Simulation summary

PBEsol predicts that Y3Sb2Te in P-3m1 has a volume of 28.5 Å³/atom.
PET-MAD-S 1.6 (machine-learned potential) predicts that AuPdS$_4$V$_2$ in P$\bar{3}$1m has a volume of 16.4 Å³/atom.
SevenNet-0 (machine-learned potential) gives Ag$_2$BaMgO$_8$P$_2$ in P$\bar{3}$ a volume of 13.1 Å³/atom.
In experiments on unstrained ZrSi (Cmcm), the volume is 17.49 Å³/atom (diffraction). HSE06 gives CrB-type zirconium monosilicide (+1.5% uniaxial strain along [100]) a volume of 17.6 Å³/atom.